Simulation summary

## TiCo4Cu in F-43m
GGA-PBEsol results
E_form: -0.11 eV/atom

## La2HfRh4Si3 in P-4m2, same cell size and shape as La2HfRh4Ge3
BEEF-vdW results
mean density of states in a window of roughly ±0.2 eV centred on EF: 0.545 states/eV per atom

## C6NH6Br3 in P2_1/m, -1% isotropic strain within the (001) plane
r2SCAN+D3(BJ) results
unit-cell parameter a: 8.208 Å
b lattice parameter: 6.431 Å
unit cell dimension c: 8.542 Å
D_calc: 2.547 g/cc
mean nearest-neighbor separation: 1.299 Å
smallest first-neighbour distance of hydrogen: 1.036 Å

## Ni2Ge in P4/nmm
GGA-PBEsol results
volume: 12.0 A^3/atom

## ZrTi7N4 in Amm2, +1.6% uniaxial strain along [100]
r²SCAN results
unit-cell parameter a: 6.227 Å
b lattice parameter: 6.978 Å
unit cell dimension c: 7.144 Å
D_calc: 5.160 g/cc
mean nearest-neighbor separation: 2.082 Å
smallest first-neighbour distance of nitrogen: 2.037 Å

## Mg2Ti2Ir2InAl in P-4m2
HSE results
onset energy of strong light absorption (abs. coeff. 10/μm): 1.943 eV
reflectivity at 589 nm: 49.70 %
index of refraction n for 589 nm light: 5.595
extinction coefficient k at 589 nm: 1.000
index of refraction n for 193 nm light: 1.974
extinction coefficient k at 193 nm: 2.738

## Co5AlCu in I4mm
GGA-PBEsol results
volume: 10.9 A^3/atom

## RbMg4As3 in P4/mmm, same cell size and shape as RbMg4Sb3
GGA-PBEsol results
effective mass of electrons: 0.12 m0

## CuAl2-type FeGe2
HISS results
calculated Eg: 0.00 eV
experimental value: band gap 0 eV (metallic, no gap)

## AgBiS2 in R-3m
PET-OMat-S (machine-learned potential) results
volume: 22.6 A^3/atom
experimental value: AgBiS2 (P-3m1): volume 22.79 Å³/atom (diffraction)

## Y2Sc3GaN6 in Pm
PET-OMAD-S (machine-learned potential) results
Hill shear modulus: 115.9 GPa
Hill-averaged Young's modulus: 287.0 GPa
νH: 0.238
aggregate compressional wave velocity VP: 7.888 km/s
transverse sound velocity vt of the polycrystalline aggregate: 4.627 km/s
ΘD (elastic): 668.5 K

## Au2PbGa2 in P6_3/mmc
GGA-PBEsol results
remark: without LO-TO splitting
highest optical phonon frequency at Γ: 167 1/cm